{"compound": "PtCu2Y2Sr2BaO10", "space_group": "Cm", "method": "r²SCAN+U", "enthalpy of formation [eV/atom]": -2.50}
{"compound": "Al2Cu2Se3S", "space_group": "C2", "system": "(2 0 -1) surface", "method": "r²SCAN+rVV10", "specific surface energy [J m-2]": 0.68}
{"compound": "La2SbTe3", "space_group": "P4/nmm", "method": "r²SCAN+rVV10", "mass density [g/cm3]": 6.87, "energy relative to competing phases [meV per atom]": 8, "atomisation energy per atom [eV/atom]": 4.67, "D(EF) [per eV per atom]": 0.16}
{"compound": "fluorite-type NbH2", "space_group": "Fm-3m", "method": "r²SCAN", "magnetic moment per atom [μB per atom]": 0.00}
{"compound": "SnCdCu2Se3S", "space_group": "Cm", "method": "HSE06+D3", "enthalpy of formation [eV/atom]": -0.46}
{"compound": "Ca2SnS4", "space_group": "Pnma", "system": "(121) surface", "method": "r²SCAN+rVV10", "VBM depth below vacuum [eV]": 5.69}
{"compound": "RuCo3Y3", "space_group": "Cmcm", "method": "r²SCAN", "maximum magnetic moment on an individual atom [Bohr magnetons]": 1.61, "μ0M [T]": 0.00, "spin polarization ratio at the Fermi energy (absolute value) [%]": 0.00, "energy advantage of parallel spin alignment over the best alternative arrangement [meV per magnetic atom]": -17}
{"compound": "PrNaTe2", "space_group": "R-3m", "system": "(0001) surface", "method": "r²SCAN+rVV10", "specific surface energy [J m-2]": 0.43}
{"compound": "PdTiSi", "space_group": "Pnma", "system": "(2 1 0) surface", "method": "r²SCAN", "vacuum work function [eV]": 4.57}
{"compound": "SnOsTh2", "space_group": "P4/mmm", "method": "r²SCAN+rVV10", "enthalpy of formation [eV/atom]": -0.42}
{"compound": "Mn5Ge3", "space_group": "P63/mcm", "method": "r²SCAN+DMFT at 600 K with a fixed double counting", "proportion of states on the magnetic ions at the poorer edge of the DMFT band gap, defined as 0 if the gap is absent or set by a broad band [%]": 0.00}
{"compound": "Ca2O2F2", "space_group": "P-3m1", "method": "AFQMC on cohesion (against r²SCAN+rVV10)", "AFQMC correction to E_coh [eV/atom]": -0.25}
{"compound": "MgHgSn2P4", "space_group": "I-4", "method": "HSE06, with r²SCAN's spin-orbit correction", "calculated band gap Eg in the photovoltaic cell [eV]": 1.30}
{"compound": "Ag2S3", "space_group": "Fdd2", "method": "HSE06", "enthalpy of formation [eV/atom]": -0.03}
{"compound": "TaCu3", "space_group": "Fm-3m", "system": "(311) surface", "method": "r²SCAN", "vacuum work function [eV]": 4.48}
{"compound": "Pb2TeO5", "space_group": "C2/c", "method": "r²SCAN+rVV10", "calculated minimum direct band gap [eV]": 2.92}
{"compound": "Pb2TiZr3N2", "space_group": "P3m1", "method": "r²SCAN", "B0 [GPa]": 134}
{"compound": "Li2RhGa", "space_group": "Fm-3m", "method": "r²SCAN", "atomic volume [Å³ per atom]": 12.5, "experimental value": "Li2RhGa (F-43m): volume 13.72 Å³/atom (diffraction)"}
{"compound": "Na2Zn2Si2O7", "space_group": "Ama2", "method": "r²SCAN", "calculated bandgap energy [eV]": 4.06}
{"compound": "Hg2SiSe2S2", "space_group": "C2", "method": "r²SCAN+rVV10", "gravimetric O2 uptake in the first step [%]": 4.9}
{"compound": "FeYH4", "space_group": "Cmcm", "method": "r²SCAN+rVV10", "B0 [GPa]": 117}
{"compound": "In2Bi2Te5", "space_group": "P-3m1", "method": "vdW-DF-cx", "enthalpy of formation [eV/atom]": -0.20}
{"compound": "rock-salt strontium telluride", "space_group": "Fm-3m", "method": "r²SCAN", "mass density [g/cm3]": 4.74, "energy relative to competing phases [meV per atom]": -338, "atomisation energy per atom [eV/atom]": 4.07, "experimental value": "density 4.83 g/cm³ (rock-salt), cohesive energy 165 kcal/mol"}
{"compound": "GaNbZr", "space_group": "I4/mmm", "method": "r²SCAN", "atomic volume [Å³ per atom]": 18.9}
{"compound": "AlPd2Y", "space_group": "Fm-3m", "method": "the RPA on formation and cohesion (on r²SCAN's orbitals)", "RPA-calculated E_form [eV/atom]": -0.88, "cohesive energy in the random-phase approximation [eV/atom]": 4.55}
{"compound": "mullite-type Al4Bi2O9", "method": "HSE06", "calculated minimum direct band gap [eV]": 4.10, "calculated band gap including spin-orbit coupling [eV]": 3.92}
{"compound": "V5Ge3B", "space_group": "P63/mcm", "system": "non-spin-polarized", "method": "r²SCAN", "enthalpy of formation [eV/atom]": -0.50}
{"compound": "dimolybdenum carbide (Mo2C)", "space_group": "P-31m", "method": "r²SCAN", "atomic volume [Å³ per atom]": 12.4}
{"compound": "wurtzite AlN", "space_group": "P63mc", "method": "HSE06", "calculated bandgap energy [eV]": 5.65, "experimental value": "band gap 6.2 eV (2H, direct)"}
{"compound": "yttrium platinum antimonide (YPtSb)", "space_group": "F-43m", "method": "the relaxation of a second structure type (r²SCAN)", "DFT bandgap change ΔEg on going to the PbFCl-type phase [eV]": -0.46, "volume difference of the PbFCl-type polymorph relative to the original structure [%]": -4.7}
{"compound": "ScZn2SbO6", "space_group": "R3", "method": "r²SCAN", "magnetic moment per atom [μB per atom]": 0.00}
{"compound": "AlGaAu2S4", "space_group": "I-4", "method": "derived from DFT (r²SCAN)", "energy gap Eg of the r²SCAN calculation used as input to G₀W₀ [eV]": 0.83}